First-principles data

YNbO₄ (P2/c)
functional: SCAN
remark: doubtful: it includes the strain energy of another functional's geometry
formation energy per atom: -3.56 eV atom⁻¹

Fe₄CoNi₃Al₈ (Pm3̄m)
functional: PET-OMat-S (machine-learned potential)
formation energy per atom: -0.50 eV atom⁻¹

BaPbO₃ (Imma)
functional: LAK
formation energy per atom: -2.00 eV atom⁻¹

Ga2BAl3N6 (P31m)
functional: PET-MAD-S 1.6 (machine-learned potential)
formation energy per atom: -1.18 eV atom⁻¹

ordered Ta₀.₅Nb₀.₅N (Imm2)
functional: vdW-DF-C09
remark: doubtful: it includes the strain energy of another functional's geometry
formation energy per atom: -1.64 eV atom⁻¹

Mg3CdH6F2 (Amm2)
functional: PBE+D3(BJ)
remark: doubtful: it includes the strain energy of another functional's geometry
formation energy per atom: -0.77 eV atom⁻¹

Ag3ClF2 (I4/mmm)
functional: PBE
formation energy per atom: -0.88 eV atom⁻¹

TiMoAl4 (C2/m)
functional: optB88-vdW
remark: doubtful: it includes the strain energy of another functional's geometry
formation energy per atom: -0.32 eV atom⁻¹

MgZn₂O₃ (Imm2)
functional: SevenNet-l3i5 (machine-learned potential)
formation energy per atom: -1.83 eV atom⁻¹

WMo3SeSTe6 (Pm)
functional: rev-vdW-DF2
formation energy per atom: -0.34 eV atom⁻¹

Zr₂CO (P4/mmm)
functional: PBEsol
formation energy per atom: -1.83 eV atom⁻¹

BaPbSn₂O₆ (Fm3̄m)
functional: PBE
formation energy per atom: -1.75 eV atom⁻¹

In4Al3GaS2Se6 (P3m1)
functional: PBE+D3(BJ)
formation energy per atom: -0.58 eV atom⁻¹

W₂MoN₃ (P3m1)
functional: PBE
formation energy per atom: -0.09 eV atom⁻¹

TaW₃S₈, 2D sheet
functional: SevenNet-l3i5 (machine-learned potential)
formation energy per atom: -0.89 eV atom⁻¹

PtHgIn (P4₂/mmc)
functional: PET-OMAD-S (machine-learned potential)
formation energy per atom: -0.22 eV atom⁻¹

LaRhSb (P6̄2m)
functional: PBEsol
formation energy per atom: -0.97 eV atom⁻¹

HfTa₃Se₇O (Pmm2)
functional: PBEsol
formation energy per atom: -0.92 eV atom⁻¹

ordered W₀.₂₅Mo₀.₇₅Se₀.₅Te₁.₅ (Pm), 2D sheet, 1L
functional: PET-MAD-S 1.6 (machine-learned potential)
remark: doubtful: it includes the strain energy of another functional's geometry
formation energy per atom: -0.31 eV atom⁻¹

TiRhCoAl (P4mm)
functional: MACE-MPA-0 (machine-learned potential)
formation energy per atom: -0.76 eV atom⁻¹

KH (Fm-3m)
functional: PET-OMat-S (machine-learned potential)
formation energy per atom: -0.22 eV atom⁻¹
measured: formation enthalpy -57.8 kJ/mol (298 K, standard heat of formation)

SiGe3C2O2S2 (P1)
functional: LDA
remark: doubtful: it includes the strain energy of another functional's geometry
formation energy per atom: -0.43 eV atom⁻¹

GaH₃ (Fd3̄m)
functional: r2SCAN
formation energy per atom: 0.22 eV atom⁻¹

β-Si₃N₄ (P6₃/m)
functional: SevenNet-0 (machine-learned potential)
formation energy per atom: -1.15 eV atom⁻¹
measured: formation enthalpy -828 kJ/mol (powder, 298.15 K, fluorine combustion calorimetry)

AuGa (Pnma)
functional: PET-OMat-S (machine-learned potential)
remark: doubtful: it relaxed to a cell whose proportions differ from the given one's by over 8%
formation energy per atom: -0.24 eV atom⁻¹

Ti₂ZrNbO₈ (C222)
functional: LDA
remark: doubtful
formation energy per atom: -3.44 eV atom⁻¹

ordered In₀.₅Al₀.₅BP₂ (Amm2)
functional: PET-MAD-S 1.6 (machine-learned potential)
formation energy per atom: -0.17 eV atom⁻¹

Cs3KCl2I2 (I4/mmm)
functional: r2SCAN
formation energy per atom: -1.99 eV atom⁻¹

GaInSb2 (P3m1)
functional: SevenNet-l3i5 (machine-learned potential)
formation energy per atom: -0.11 eV atom⁻¹

alpha-TiCl3 (R-3)
functional: rev-vdW-DF2
formation energy per atom: -1.79 eV atom⁻¹
measured: formation enthalpy -714.2 kJ/mol (D0_5, 298 K)

ordered InGa₀.₅Al₀.₅Se₁.₅S₁.₅ (P1)
functional: r2SCAN
formation energy per atom: -0.75 eV atom⁻¹

TiRu₃O₈ (Immm)
functional: PBE
formation energy per atom: -1.51 eV atom⁻¹